Simulation summary

According to DFT-LDA, a film, in (100) orientation, of MgSn (about 11 Å thick (on the ordered crystal's own axes)) has a work function Φ of 3.98 eV.

According to DFT (PBE), sudburyite (palladium monoantimonide) (P63/mmc) has an electronic density of states near the Fermi level (within about 0.4 eV) of 0.440 states/eV per atom.

At the PET-OMAD-S (machine-learned potential) level, a (0001) slab of Li3Ag (P63/mmc) (9.3 Å film) shows a surface formation energy of 0.60 J m⁻².

At the DFT (PBEsol) level, a (010) slab of Hf2Nb3 (Fmmm) (4.9 Å film) (remark: doubtful: it includes the strain energy of another functional's geometry) shows a surface formation energy of 2.06 J m⁻².

At the DFT (PBE) level, BaSrZrTiO6 (Pmm2) shows an atomic volume of 14.0 Å^3/atom.

At the DFT (PBEsol) level, a Bi atom occupying a Ge lattice site (site 2 of 2) in Ge3SiO8 (C2/m) (16.7% Bi) shows an a-axis lattice constant of 8.844 angstrom, a lattice constant b of 5.864 angstrom, a c-axis lattice parameter of 4.481 angstrom, a doped-site bond distance d_avg, averaged over the 6 nearest neighbours of 2.125 angstrom and an atomic volume change ΔΩ/Ω_0 of 7.398 %.

According to r2SCAN+D3(BJ), In3Ga3S2Se4 (Cm) has an enthalpy of formation of -0.68 eV per atom.

At the DFT (PBEsol) level, Mg4SnSiO8 (F-43m) shows an E_mix (ref. Mg2SiO4 and Mg2SnO4, both Fd-3m) of 27.45 meV atom⁻¹.

At the HSE06 hybrid DFT level, a (11-20) slab of hexagonal cadmium(II) telluride (P63mc) (9.2 Å film) shows a calculated energy gap of 2.48 eV. In experiments on CdTe (P63mc), the band gap is 1.47 eV (film, UV-Vis absorption).

According to DFT (PBEsol), In2AlGaS3Se (Pm) has an enthalpy of formation of -0.59 eV per atom.

According to DFT (PBE), NiIn2 (I4/mcm) has an a-axis lattice constant of 6.456 angstrom, a c-axis lattice parameter of 5.497 angstrom, a crystal density of 8.360 g cm⁻³, an average nearest-neighbor distance of 2.751 angstrom and a smallest interatomic separation of 2.748 angstrom.

According to WC, a (11-20) slab of MgZnSe2 (R3m) (12.2 Å film) has an electron affinity χ of 3.88 eV.

According to WC, a neutral Ti vacancy in rutile titanium(IV) oxide (P42/mnm) (24-atom cell) (remark: doubtful: the moment doesn't fit the electron count, so bands are partly filled on this k-mesh) has a net spin magnetic moment per cell of 3.657 Bohr magnetons and a largest local magnetic moment (spin contribution) of 0.284 Bohr magnetons.

At the r2SCAN meta-GGA level, the (010) surface of Sn4GeS3Te2 (R3m) (6.2 Å film) shows an ionization potential of 4.63 eV.

At the r2SCAN meta-GGA level, a neutral Si vacancy (site 1 of 12) in GeSi6 (Cm) (42-atom cell) shows an average outward displacement of the defect's nearest neighbors of -0.234 angstrom and a largest displacement of a host atom of 0.255 angstrom.

At the HSE06 hybrid DFT level, the (100) surface of CaTa2O6 (P42/mnm) (9.8 Å film) shows a calculated energy gap of 4.39 eV. In experiments on bulk CaTa2O6 (phase not stated), the band gap is 4.0 eV.